Computed values

formula	symmetry	system	theory	remark	result	experimental value
CrRb3Br6	I4/mmm	at 4 GPa	AM05	-	largest single-site spin moment (m_max) 2.772 Bohr magnetons	-
Au2NiIn	Pmmm	-	DFT (PBEsol)	without LO-TO splitting	highest Γ-point phonon frequency 175 cm-1	-
TiWNbS6	-	two-dimensional structure	DFT (r2SCAN)	-	WF 6.05 eV	-
CuO2	Fd-3m	-	DFT (PBE)	-	lattice parameter a 8.277 angstrom; mass per unit volume 4.476 g/cc; mean nearest-neighbour distance 1.946 angstrom	-
CSi3	R3m	-2.4% biaxial strain in the (0001) plane	GFN1-xTB (tight binding)	-	cell volume per atom 15.7 Å³/atom	-
Al4CdMgO8	F-43m	-1.5% biaxial strain in the (001) plane	DFT (PBE)	-	cell volume per atom 10.2 Å³/atom	-
η2-CuAl	-	+4.5% uniaxial strain along [001]	DFT-LDA	-	near-Fermi-level density of states (DOS, window half-width ≈ 0.2 eV) 0.209 states/eV per atom; strain energy 13.19 meV/atom; uniaxial stress σ (positive in tension) 7.079 GPa	-
GeScSbSe2Te2	I-4m2	-2.4% uniaxial strain along [001]	SevenNet-0 (machine-learned potential)	-	strain energy 4.588 meV/atom; uniaxial stress σ (positive in tension) -2.210 GPa	-
Ga5InN6	P3m1	+3% biaxial strain in the (0001) plane	DFT (PBEsol)	-	electron band mass 0.11 m_0	-
PbSn3Se2Te2	I4/mmm	+3% biaxial strain in the (001) plane	DFT-LDA	-	strain energy 21.40 meV/atom; half-trace of the in-plane stress tensor (compression negative) 3.850 GPa	-
WSTe	P-6m2	-	DFT (r2SCAN)	doubtful: it includes the strain energy of another functional's geometry	formation energy per atom -0.42 eV/atom	-
SnGe	P63/mmc	-	DFT (r2SCAN)	-	cell volume per atom 24.1 Å³/atom	-
LiHTe	Pmc21	-	DFT (PBE)	-	formation energy per atom -0.41 eV/atom	-
Al2NiO4	Fd-3m	+0.75% uniaxial strain along [110]	DFT (PBEsol)	-	cell volume per atom 9.4 Å³/atom	-
Co2CuMo	P4/mmm	-	SevenNet-0 (machine-learned potential)	doubtful: it relaxed to a cell whose proportions differ from the given one's by over 8%	bulk elastic modulus 224 GPa	-
AlGaIn2O6	P-6m2	-	PBEsol+D3(BJ)-ATM	-	bulk elastic modulus 198 GPa	-
Ag4Zn3Sc	Im-3m	-	PET-OMat-S (machine-learned potential)	-	bulk elastic modulus 77 GPa	-
Li4TeSeO8	Amm2	-1.5% biaxial strain in the (001) plane	SCAN	-	electron band mass 0.71 m_0	-
In2Mn2O7	Fd-3m	spins alternating (001) planes	hybrid DFT (HSE06)	-	calculated band-gap energy 2.65 eV	-
orthorhombic GeSe	-	-	rev-vdW-DF2	-	cell volume per atom 23.4 Å³/atom	volume = 22.57 Å³/atom (diffraction)
SnHf2GeO8	Cmmm	-	SCAN	-	reciprocal of the direction-averaged inverse hole effective mass 1.748 m_0	-
Li2SbNbO6	R-3	-	DFT (PBE)	-	cell volume per atom 11.0 Å³/atom	-
Ir2FeSn	Fm-3m	-	LDA (VWN)	-	total magnetic moment per atom 0.90 Bohr magnetons per atom	-
W2Nb5TiC4	Pm	-	DFT (PBEsol)	-	shortest Nb–X distance (X in the first shell) 2.153 angstrom; maximum first-shell bond length around niobium 2.207 angstrom	-